DFT results

MACE-MPA-0 (machine-learned potential) predicts that orthorhombic Ni4O5 (space group Cmcm) has a cell volume per atom of 9.3 Å³ per atom.
DFT-PBEsol gives Sn (space group Ia-3) a cell volume per atom of 31.4 Å³ per atom. When Sn (I41/amd) is measured, the volume is 27.05 Å³/atom (diffraction).
DFT-HSE06 gives trigonal S (space group P3121) a calculated E_g^dir of 3.277 eV.
DFT-PBE predicts that TiPtS4 (space group P2/m) has a directionally averaged hole effective mass (harmonic mean) of 0.511 m_0.